WMoRh2 (space group P4/mmm) was studied in WC, where its theoretical energy band gap equals 0.0 eV. Within BLYP, InBiSe2 (space group R-3m) (remark: doubtful: so small a gap may close between the k-points) is found to have a theoretical energy band gap of 0.1 eV. Within PET-OMat-S (machine-learned potential), ZnAuPt2Sr2Ba2 (space group P-6m2, No. 187) (2 + 2 superlattice) is found to have a bulk modulus B of 31 GPa. TaMoC2 (space group P-6m2) (2 + 2 superlattice) was studied in PBEsol, where its E_form equals -0.2 eV atom⁻¹. Within LDA, a sheet of SnAt2 is found to have an E_form of -0.5 eV atom⁻¹. Ag4Si2TeSSe4 (space group Cm, No. 8) (1 + 1 superlattice) was studied in PBEsol, where its theoretical energy band gap equals 0.6 eV. TaIr5 (space group C2/m) was studied in HISS, where its mean atomic volume equals 14 Å3/atom. Within r2SCAN, AlMn3Cr2 (space group P4/mmm, No. 123) is found to have an E_form of 0.1 eV atom⁻¹. ZrIr2Sn (space group Cmcm) was studied in PBEsol, where its mean density of states in a window of roughly ±0.4 eV centred on EF equals 0.446 states/eV per atom. Sr2Ba2SeSTe2 (space group Pm, No. 6) (2 + 2 superlattice) was studied in r2SCAN (remark: doubtful), where its electron effective mass equals 0.41 m_0. Ca3Zn (space group P4/mmm) was studied in LDA (remark: doubtful: it includes the strain energy of another functional's geometry), where its E_form equals 0.0 eV atom⁻¹. Within mTASK, K6OS2 (space group P-3m1, No. 164) is found to have a threshold energy for strong absorption (10 per micrometer) of 6.832 eV, a reflectivity R(λ = 589 nm) of 4.830 %, a refractive index at 589 nm of 1.563, an Im(ñ) at 589 nm of 0.000, a refractive index at 193 nm of 1.889 and an Im(ñ) at 193 nm of 0.022. GaHf2B (space group R3m, No. 160) was studied in PET-OMat-S (machine-learned potential), where its E_form equals -0.5 eV atom⁻¹. Within B3LYP, GaAgSeS (space group Pmm2, No. 25) (3 + 3 superlattice) is found to have a theoretical energy band gap of 1.4 eV. In experiments on GaAgSeS (alloy, I-42d), the band gap is 2.33 eV (nanostructure, UV-vis absorption edge extrapolation). Within BLYP, scheelite-type calcium molybdate is found to have an electron effective mass of 2.67 m_0. Within BEEF-vdW, Sn2Ti3Zr3 (space group P-6m2, No. 187) (1 + 1 superlattice) is found to have a mean atomic volume of 20 Å3/atom. Within PET-OMat-S+D3(BJ) (machine-learned potential), germanium disulfide (space group P42/nmc, No. 137) is found to have a mean atomic volume of 22 Å3/atom. Experiment gives GeS2 (I-42d) a volume of 22.88 Å³/atom (diffraction). Ni3CoSe2S2 (space group Cmm2, No. 35) (1 + 1 superlattice) was studied in PBEsol, where its mean atomic volume equals 17 Å3/atom. Cu2Al (space group Pnma) was studied in PBEsol, where its mean density of states in a window of roughly ±0.4 eV centred on EF equals 0.244 states/eV per atom. Within r²SCAN+rVV10, a 2D sheet of SnGeTe2 (two layers, turned 180°, Sn over Ge) is found to have a unit cell dimension a of 4.133 Å, a mean nearest-neighbour distance of 2.857 Å, a thickness between the outermost atoms of 13.88 Å and a center-to-center interlayer distance of 8.427 Å. Ni3Ir3ZrHf (space group Pmmm, No. 47) (2 + 2 superlattice) was studied in r2SCAN, where its E_form equals -0.7 eV atom⁻¹. Within r²SCAN+D3(BJ), 3R-niobium disulfide is found to have a mean atomic volume of 19 Å3/atom. ZnAuPtPd (space group P4/mmm, No. 123) (2 + 2 superlattice) was studied in r2SCAN, where its mean atomic volume equals 15 Å3/atom. Within r2SCAN, Zr8TeSe2S (space group P2/m, No. 10) (2 + 2 superlattice) is found to have a mean density of states in a window of roughly ±0.4 eV centred on EF of 0.516 states/eV per atom. Within HSEsol, Fe2Mn2Sc4Si3Ge (space group Pm, No. 6) (4 + 4 superlattice) is found to have a magnetization M of 1.1 μ_B/atom. Within r2SCAN, Cu2PtAg (space group P2/c, No. 13) (4 + 4 superlattice) is found to have an E_form of 0.0 eV atom⁻¹. SnZrGe2O8 (space group Cmmm, No. 65) (1 + 1 superlattice) was studied in HSE06, where its mean atomic volume equals 11 Å3/atom. Within AM05, barium disilicide (space group P6/mmm, No. 191) is found to have a mean density of states in a window of roughly ±0.4 eV centred on EF of 0.538 states/eV per atom. MnCrTi (space group I4mm, No. 107) was studied in PET-OMat-S (machine-learned potential), where its E_form equals -0.2 eV atom⁻¹. BiCs2SbS4 (space group R3m, No. 160) (1 + 1 superlattice) was studied in PET-OMAD-S (machine-learned potential), where its shear modulus (VRH average) equals 19.00 GPa, its VRH-averaged elastic modulus E equals 48.94 GPa, its C11 equals 59.63 GPa, its C12 equals 25.20 GPa, its C13 equals 25.58 GPa and its C33 equals 76.49 GPa. Within r2SCAN, Pb3SeSI2 (space group P2/m, No. 10) (2 + 2 superlattice) is found to have a theoretical energy band gap of 1.6 eV. Within LC-ωPBE, Si2SnGe (space group P-4m2, No. 115) (2 + 2 superlattice) is found to have a theoretical energy band gap of 5.0 eV.